- ordered MoS₁.₂₅Se₀.₇₅ (space group P3m1): PBE+D3(BJ) cell parameter a 3.195 Å, c lattice constant 24.64 Å
- hcp Sc (space group P63/mmc): optB86b-vdW density of electronic states g(E) within roughly 0.4 eV on either side of the Fermi level 1.698 states/eV per atom
- SnSi2Ge3 (space group I-4m2), (100) surface, 8.2 Å film, hydrogen-capped: HSE06@PBE calculated smallest direct gap 1.487 eV
- AsB₂N (space group Cm): DFT (r2SCAN) maximum phonon frequency at Γ (simulation cell) 1023 cm-1, enthalpy of mixing ΔH_mix from the P63mc end members BAs and BN 548.0 meV atom⁻¹
- Tl4O3 (space group P21/m): rev-vdW-DF2 cell parameter a 7.644 Å, cell parameter along the b axis 3.517 Å, c lattice constant 10.99 Å, D_calc 10.30 g/cm^3, avg. NN distance rNN 2.382 Å, β angle of the conventional unit cell 109.1 °
- Ge₂SbTa (space group R3m), (112̄0) slab, 7.3 Å thick: DFT-PBE (remark: doubtful: it includes the strain energy of another functional's geometry) surface formation energy 0.5 J m-2
- CoCu₃ (space group Cmcm), (0 0 1) slab, 7.0 Å thick: DFT (r2SCAN) E_vac − EF 4.5 eV
- CuO₄Sr₂ (space group I4/mmm): MACE-MPA-0 (machine-learned potential) V/N 14 Å^3/atom
- Ga₃SSe₂ (space group Cm), two-dimensional structure, 1L: PBE+D3(BJ) energy of cleavage 0.3 J m-2
- HfTa2Nb2C5 (space group Imm2), (010) surface, 4.5 Å film: DFT-PBEsol avg. NN distance rNN 2.148 Å, geometric slab thickness excluding atomic radii 2.444 Å, separation of the closest pair of atoms 2.106 Å
- HfPbS₃ (space group Pnma), (0 1 0) slab, 3.8 Å thick: DFT-PBE electron affinity χ 4.1 eV
- SSiZr (space group P4/nmm): PET-MAD-S 1.6 (machine-learned potential) V/N 17 Å^3/atom [experiment: volume = 16.95 Å³/atom (diffraction)]
- ordered In₀.₂₅Ga₀.₇₅N (space group P3m1), neutral missing N atom (VN) (site 3 of 4), 32-atom cell, μi = μi(pure element): SevenNet-0 (machine-learned potential) formation energy E_f 3.0 eV
- NiRuSi₄ (space group C2/m), (1 0 0) slab, 12.5 Å thick: DFT (r2SCAN) E_vac − EF 5.1 eV
- PdSe₆Ta₂, two-dimensional structure: optB88-vdW density of electronic states g(E) within roughly 0.4 eV on either side of the Fermi level 0.177 states/eV per atom
- L12 Fe₃Ge, neutral missing Ge atom (VGe), 32-site supercell: DFT (r2SCAN) density of electronic states g(E) within roughly 0.4 eV on either side of the Fermi level 0.523 states/eV per atom, spin polarization ratio near the Fermi energy -12.76 %, net magnetic moment of the simulation cell (spin only) 60.56 μB, largest local magnetic moment (spin contribution) 2.691 μB
- ordered Hf₀.₂₅Zr₀.₇₅O₂ (space group I4̄2m), Zr-site Y (YZr) (site 2 of 2), 16.7% Y doping: PBE0 (remark: doubtful: the moment doesn't fit the electron count, so bands are partly filled on this k-mesh) calculated max. energy gap near EF 5.431 eV, calculated E_LUMO − E_HOMO 0.000 eV, net magnetic moment of the simulation cell (spin only) 0.749 μB, largest local magnetic moment (spin contribution) 0.103 μB
- Ta3Nb2C5 (space group R-3m), neutral Ta vacancy (site 1 of 2), 40-atom cell: DFT-PBE average nearest-neighbor outward relaxation at the defect site 0.042 Å, maximum host-atom displacement 0.102 Å
- ordered Hf₀.₂₅Zr₀.₇₅ (space group P6̄m2): DFT-PBEsol lowest zone-center optical phonon frequency (negative if imaginary) 45.53 cm-1
- PdS (space group P4₂/mmc): DFT-PBEsol bulk modulus K 116 GPa
- As₃Cd₄Rb (space group R3̄m), As-site P (PAs) (8-fold site), 1-in-12 replacement: DFT (r2SCAN) (remark: doubtful: it includes the strain energy of another functional's geometry) substitutional energy 0.2 eV
- Ni₂SiTeY₂ (space group R3m): PET-OMat-S+D3(BJ) (machine-learned potential) elastic constant C44 68.78 GPa, VRH Poisson's ratio 0.269, polycrystalline longitudinal sound velocity 5.179 km/s, polycrystalline shear wave velocity 2.913 km/s, elastic Debye temperature θD 359.7 K
- orthorhombic PdSi, (1 0 0) slab, 11.1 Å thick: rev-vdW-DF2 E_vac − EF 5.1 eV
- α-quartz O₂Si, (0001) slab, 5.5 Å thick: DFT-PBE calculated energy gap 3.7 eV [experiment: bulk O2Si (hexagonal, P3121): band gap = 8.9 eV (direct)]
- F₆K₂Ti (space group P3̄m1), (101̄0) slab, 15.1 Å thick: DFT-PBE avg. NN distance rNN 2.100 Å, geometric slab thickness excluding atomic radii 13.27 Å, separation of the closest pair of atoms 1.871 Å
- BiSbTe₃ (space group C2/m), two-dimensional structure, 1L: PET-OMat-S+D3(BJ) (machine-learned potential) ΔEf -0.1 eV atom⁻¹
- GeO₃Zn ilmenite, (112̄0) slab, 10.0 Å thick: HSE06@PBE (remark: doubtful: the cells may differ in a second way, such as a distortion that only some of them made, so their differences needn't come from the stated change) calculated smallest direct gap 3.587 eV
- MgN₂Si (space group R3m), (112̄0) slab, 4.6 Å thick: HSE06@PBE calculated energy gap 2.6 eV [experiment: bulk MgN2Si (Pna21): band gap = 5.6 eV (X-ray emission and absorption)]
- AlNO₄ (space group P2₁), (1 0 0) slab, 3.9 Å thick: PBE0@PBE calculated smallest direct gap 8.055 eV
- CrMnO₄ (space group Cmmm), O-site Cl (ClO) (next to 1 Cr and 2 Mn), 1-in-16 replacement: DFT-PBEsol cell parameter a 6.172 Å, cell parameter along the b axis 6.441 Å, c lattice constant 2.891 Å, avg. dopant–NN distance (3 neighbors) 2.204 Å, lattice volume change on a per-atom basis 4.783 %
- KS (space group P6̄2m): DFT-PBE cell parameter a 8.584 Å, c lattice constant 5.923 Å [experiment: a = 8.49, c = 5.84 Å (Na2O2 type, X-ray diffraction)]
- ordered Ge₀.₂₅Si₀.₇₅O₂ (space group C2/m), O-site N (NO) (site 1 of 3), 1-in-24 replacement: DFT (LDA) (remark: doubtful: it includes the strain energy of another functional's geometry) substitutional energy 4.4 eV